Calculated properties

cubic rhenium(VI) oxide (Pm-3m), biaxially strained by +0.5% in the (110) plane; PET-OMat-S (machine-learned potential) (remark: without LO-TO splitting); ω_max(Γ): 680 cm^-1
PbNiCl4 (C2/m), -4.5% biaxial strain in the (100) plane; rev-vdW-DF2; maximum distance from Ni to its first-shell neighbors: 2.418 Å; (100) out-of-plane strain: 5.256 %
LiHO (Pmc21); r²SCAN (remark: doubtful); orientationally averaged effective hole mass (harmonic average): 2.052 m0
ordered Si0.25Ge0.75C (P-43m), biaxially strained by -1.5% in the (111) plane; GGA-PBEsol (remark: without LO-TO splitting); ω_max(Γ): 804 cm^-1
copper aluminum selenide (CuAlSe2) (R-3m); GGA-PBEsol (remark: doubtful); orientationally averaged effective hole mass (harmonic average): 0.555 m0
PtPdSi (F-43m), uniaxial ε_[001] = +3%, ε⊥ = 0; rev-vdW-DF2 (remark: doubtful: differences from other cells or methods may come from unequal k-meshes, smearings or other settings; without LO-TO splitting); ω_max(Γ): 306 cm^-1
Hg2Mg4Se3Te3 (P3m1); RPBE+D4+SOC; average volume per atom: 30.1 A^3/atom
VSn2S6, two-dimensional crystal, both in-plane lattice constants changed by +1%; PET-OMat-S (machine-learned potential); total energy per atom referenced to zero strain: 1.900 meV per atom; mean in-plane stress (σxx + σyy)/2 (negative in compression): 0.791 N/m
ordered Cd0.5Zn0.5S (P3m1), biaxially strained by -3% in the (11-20) plane; GGA-PBEsol; total energy per atom referenced to zero strain: 13.05 meV per atom; mean in-plane stress σ∥ (positive = tensile): -2.908 GPa
AgScO2 (P3m1); MACE-MPA-0 (machine-learned potential); wavenumber of the lowest-lying optical phonon at the Brillouin zone centre (negative if imaginary): 46.99 cm^-1
Ca2TiZrO6 (P4/mmm); GGA-PBEsol; computed smallest valence-to-conduction band gap at the same k-point: 2.440 eV
CaMg4Yb (P-6m2); PET-OMat-S (machine-learned potential); average volume per atom: 26.6 A^3/atom
InGa5P6 (Cm); HSE06@PBE; computed smallest valence-to-conduction band gap at the same k-point: 2.232 eV
MgZnO2 (Cm); GGA-PBEsol; orientationally averaged effective hole mass (harmonic average): 1.032 m0
CrMnSb2 (P-3m1); r²SCAN; computed bandgap energy: 0.00 eV
ordered Ga0.5Al0.5As (P3m1); r²SCAN+D4; VRH shear modulus G: 45.18 GPa; Young's modulus E in the Hill approximation: 113.4 GPa; second-order elastic constant C11: 143.1 GPa; second-order elastic constant C12: 50.69 GPa; second-order elastic constant C13: 33.09 GPa
ordered CdSe0.5Te0.5 (R3m); PBEsol+D3(BJ); average volume per atom: 29.7 A^3/atom
ordered SnS0.5Se0.5, two-dimensional crystal, -1.2% uniaxial strain along the shortest lattice vector; HSE06@PBE; valence band maximum below the vacuum level: 4.46 eV
Cd5MgS5Se (P3m1); LAK; orientationally averaged effective hole mass (harmonic average): 0.525 m0
PbSnO3 (P4mm); GW (G₀W₀@PBE); computed smallest valence-to-conduction band gap at the same k-point: 3.588 eV [measured: PbSnO3 (Fd-3m): band gap 2.8 eV (powder, UV-vis diffuse reflectance)]
6H-GeC (P63mc), started as P63mc (form 2); SevenNet-0 (machine-learned potential); average volume per atom: 12.2 A^3/atom
lithium metaniobate (LiNbO3) (Pna2_1), biaxially strained by +1.2% in the (001) plane; HSE06@PBE; computed smallest valence-to-conduction band gap at the same k-point: 5.053 eV [measured: unstrained LiNbO3 (R3c): smallest direct gap 4.3 eV (single crystal, 298 K, direct transition)]
Ir2Ag3Cu11 (P3m1); DFT-LDA; average volume per atom: 12.5 A^3/atom
ordered Ta0.5Nb0.5Al3 (C2); GGA-PBE (remark: doubtful: it includes the strain energy of another functional's geometry); E_form: -0.38 eV/atom
Ca2ZnH6 (I4/mmm); PET-OMAD-S (machine-learned potential); average volume per atom: 9.6 A^3/atom
ordered Ta0.5Nb0.5P (Pc), biaxially strained by +2% in the (001) plane; GGA-PBEsol; average volume per atom: 15.8 A^3/atom
ordered Sn0.25Ge1.75C (P3m1); GGA-PBEsol; ρ_calc: 5.872 g/cc; mean NN distance: 2.093 Å; a: 3.511 Å; unit-cell parameter c: 17.89 Å; avg. NN distance at the C site (4 neighbors): 2.104 Å
MgZnSn2O6 (R3), biaxially strained by +1.2% in the (0001) plane; SevenNet-0 (machine-learned potential); total energy per atom referenced to zero strain: 3.128 meV per atom; mean in-plane stress σ∥ (positive = tensile): 3.504 GPa
Pb2HfTiO6 (P4/mmm); GGA-PBE; a: 4.093 Å; unit-cell parameter c: 8.086 Å; ρ_calc: 9.030 g/cc; mean NN distance: 2.163 Å; minimum Pb–neighbor distance d_min: 2.803 Å
rock-salt strontium monoselenide (Fm-3m), at 2 GPa; HSE06@PBE; computed bandgap energy: 3.07 eV [measured: SrSe (NaCl type, Fm-3m) at ambient pressure: band gap 3.81 eV (single crystal, 2 K, indirect, X conduction band to Γ valence band)]
calcium titanium trioxide (CaTiO3) (Pm-3m), keeping the PbTiO3 lattice; GGA-PBE; B0: 132 GPa [measured: unstrained CaTiO3 (Pnma): bulk modulus 175 GPa (ultrasonic interferometry)]
ScMoMnCo (P4mm); GGA-PBEsol; average volume per atom: 13.8 A^3/atom